Computed values

Crystal & Space group & Case & measured & Method & Mean atomic volume [Å³/atom] \\
\hline
Al6C3N2 & R-3m & - & volume = 11.08 Å³/atom (diffraction) & GAM & 11.2 \\
Al2InB2As5 & No. 1 & Cm atomic arrangement with 37% mixed pairs & - & MACE-MPA-0 (machine-learned potential) & 20.5 \\
Ru3Ti5 & No. 123 & +0.8% biaxial strain parallel to (100) & - & PET-OMat-S (machine-learned potential) & 15.3 \\
ordered Cd0.8Mg0.2S & No. 119 & - & - & PET-MAD-S 1.6+D3(BJ) (machine-learned potential) & 24.4 \\